HSE06 predicts that a neutral interstitial Li atom in GaFeCaO4 (space group Cmcm) (28-atom cell) has a computed widest gap near the Fermi level of 1.464 eV, a computed gap between filled and empty levels of 1.300 eV, a net spin moment of the cell of 1 μB and a largest spin moment on one atom of 3.963 μB.

DSH predicts that Pb3SSe2 (space group C2/c) has a computed widest gap near the Fermi level of 0.753 eV and a computed gap between filled and empty levels of 0.753 eV.

PBEsol gives a Cd-on-Bi substitution in β-Ti4Bi2O11 (1 in 6) a computed widest gap near the Fermi level of 2.123 eV and a computed gap between filled and empty levels of 0.000 eV. In experiments on undoped Ti4Bi2O11 (monoclinic, C2/c), the optical gap is 3.24 eV (powder, UV-Vis diffuse reflectance).

r2SCAN predicts that Zn substituting for Fe in La2FeAlO6 (space group I4/m) (1 in 4) (remark: not the ground state) has a computed widest gap near the Fermi level of 0.508 eV and a computed gap between filled and empty levels of 0.406 eV.

r2SCAN predicts that a Sr-on-K substitution in NiCuK2F6 (space group I4/mmm) (1 in 6) (remark: doubtful: the cells may be in different spin or electronic states, so their differences needn't come from the stated change) has a computed widest gap near the Fermi level of 1.527 eV and a computed gap between filled and empty levels of 0.000 eV.

HSEsol predicts that a neutral Mg vacancy defect in GaCr3Mg2S8 (space group R-3m) (28-atom cell) (remark: not the ground state) has a computed widest gap near the Fermi level of 0.778 eV, a computed gap between filled and empty levels of 0.139 eV, a net spin moment of the cell of 16 μB and a largest spin moment on one atom of 2.970 μB.

PBEsol predicts that a Nb-on-Hf substitution in HfK2TeO6 (space group Fm-3m) (1 in 4) has a computed widest gap near the Fermi level of 1.553 eV and a computed gap between filled and empty levels of 0.000 eV.

optB88-vdW gives a S-on-Se substitution (3-fold site) in BiSb5Se2Te7 (space group P3m1) (1 in 6) a computed widest gap near the Fermi level of 0.273 eV and a computed gap between filled and empty levels of 0.273 eV.

PBEsol gives a Se-on-As substitution (site 3 of 4) in Ga7P3As4 (space group R3m) (6.25% Se) a computed widest gap near the Fermi level of 0.554 eV and a computed gap between filled and empty levels of 0.000 eV.

PBEsol predicts that Rb2VMnF6 (space group Fm-3m) has a computed widest gap near the Fermi level of 1.120 eV and a computed gap between filled and empty levels of 1.120 eV.

r2SCAN gives a Se-on-O substitution in Na3POS3 (space group Cmc21) (1 in 4) a computed widest gap near the Fermi level of 2.672 eV and a computed gap between filled and empty levels of 2.672 eV.

PBEsol gives a Na-on-Li substitution (site 1 of 2) in Föppl-structure LiO (1 in 36) a computed widest gap near the Fermi level of 2.184 eV and a computed gap between filled and empty levels of 2.184 eV. Measurements on undoped LiO (P63/mmc) find an optical gap of 3.0 eV (powder, 295 K, UV/Vis diffuse reflectance).

HSE06 gives a Ga-on-Zn substitution (site 2 of 2) in ZnHgTe2 (space group P2) (1 in 6) a computed widest gap near the Fermi level of 0.611 eV and a computed gap between filled and empty levels of 0.000 eV.

HSEsol predicts that F substituting for C (2-fold site) in Mg2C3 (space group P21/c) (1 in 18) has a computed widest gap near the Fermi level of 1.053 eV, a computed gap between filled and empty levels of 1.053 eV, a net spin moment of the cell of 1 μB and a largest spin moment on one atom of 0.257 μB.

DSH predicts that ramsdellite TiO2 has a computed widest gap near the Fermi level of 5.169 eV and a computed gap between filled and empty levels of 5.169 eV. Experiment gives TiO2 (anatase, I41/amd) a band gap of 3.3 eV (approximate value).

HSE06 predicts that Ti2Al2GeO9 (space group C2/m) has a computed widest gap near the Fermi level of 3.921 eV and a computed gap between filled and empty levels of 3.921 eV.

HSE06 gives a Pt-on-Ag substitution (4-fold site) in Ag2SiS3 (space group P21/c) (1 in 8) (remark: doubtful: a hybrid seldom loses a moment, so this one has probably kept a false state from its start) a computed widest gap near the Fermi level of 1.666 eV, a computed gap between filled and empty levels of 0.000 eV, a net spin moment of the cell of 0.000 μB and a largest spin moment on one atom of 0.000 μB.

evGW0@r²SCAN predicts that a neutral As vacancy defect in Cs2AsTe3 (space group P21/c) (24-atom cell) (remark: doubtful) has a computed widest gap near the Fermi level of 1.231 eV.

HSE06 gives a neutral O interstitial in Y2ZnMnO6 (space group C2/m) (40-atom cell) a computed widest gap near the Fermi level of 2.174 eV, a computed gap between filled and empty levels of 2.174 eV, a net spin moment of the cell of 14 μB and a largest spin moment on one atom of 2.725 μB.

HSE06+D3(BJ) gives a Hf-on-Zr substitution in ZrS2 (space group P63mc) (1 in 8) a computed widest gap near the Fermi level of 1.742 eV and a computed gap between filled and empty levels of 1.742 eV. In the lab, undoped ZrS2 (1T, P-3m1) shows a band gap of 1.68 eV.

PBEsol+SOC predicts that a neutral Pd vacancy defect in Pd2MnO6 (space group P-31m) (27-atom cell) (remark: doubtful) has a computed widest gap near the Fermi level of 0.211 eV.

HSE06 predicts that Co substituting for Fe in a sheet of YFeF6 (16.7% Co) has a computed widest gap near the Fermi level of 4.018 eV, a computed gap between filled and empty levels of 4.018 eV, a net spin moment of the cell of 29 μB and a largest spin moment on one atom of 4.279 μB.

HSE06 predicts that an As-on-Se substitution (next to 1 Cu and 3 Mn) in MnCuNaSe2 (space group Cm) (1 in 12) has a computed widest gap near the Fermi level of 1.455 eV, a computed gap between filled and empty levels of 0.000 eV, a net spin moment of the cell of 1 μB and a largest spin moment on one atom of 4.387 μB.

optB86b-vdW gives Ga substituting for Si in ZnSiO3 (space group Ibam) (1 in 12) a computed widest gap near the Fermi level of 3.391 eV and a computed gap between filled and empty levels of 0.000 eV.

GW (G0W0 from r²SCAN) predicts that Al2Ga3ScN6 (space group P-4m2) has a computed widest gap near the Fermi level of 3.791 eV and a computed gap between filled and empty levels of 3.791 eV.

HSE06 predicts that a neutral S interstitial in HgZn2SSe2 (space group I-4m2) (30-atom cell) has a computed widest gap near the Fermi level of 1.581 eV and a computed gap between filled and empty levels of 1.581 eV.

r2SCAN predicts that an As-on-O substitution in cubic perovskite ZrBaO3 (1 in 24) has a computed widest gap near the Fermi level of 1.323 eV and a computed gap between filled and empty levels of 0.533 eV. In experiments on undoped ZrBaO3 (cubic perovskite, Pm-3m), the band gap is 5.3 eV.

ωB97X predicts that a Pb-on-Bi substitution in BiTeO3I (space group P21/c) (1 in 4) (remark: doubtful: the moment doesn't fit the electron count, so bands are partly filled on this k-mesh) has a computed widest gap near the Fermi level of 2.849 eV, a computed gap between filled and empty levels of 0.000 eV, a net spin moment of the cell of 0.500 μB and a largest spin moment on one atom of 0.277 μB.

GW (G0W0 from r²SCAN) gives Ba2Sc2O5 (space group Cm) a computed widest gap near the Fermi level of 4.064 eV and a computed gap between filled and empty levels of 4.064 eV.

r²SCAN+rVV10 gives BaSiP2O8 (space group C2/m) a computed widest gap near the Fermi level of 6.077 eV and a computed gap between filled and empty levels of 6.077 eV.

r²SCAN+D3(BJ)-ATM gives a Zn-on-Cu substitution in chalcopyrite InCuTe2 (1 in 8) a computed widest gap near the Fermi level of 0.396 eV and a computed gap between filled and empty levels of 0.000 eV. In the lab, undoped InCuTe2 (I-42d) shows a band gap of 1.06 eV.

HSE06 gives a Rh-on-In substitution in thortveitite-type In2Ge2O7 (1 in 6) a computed widest gap near the Fermi level of 2.851 eV and a computed gap between filled and empty levels of 2.851 eV. In experiments on undoped In2Ge2O7 (C2/m), the band gap is 4.43 eV.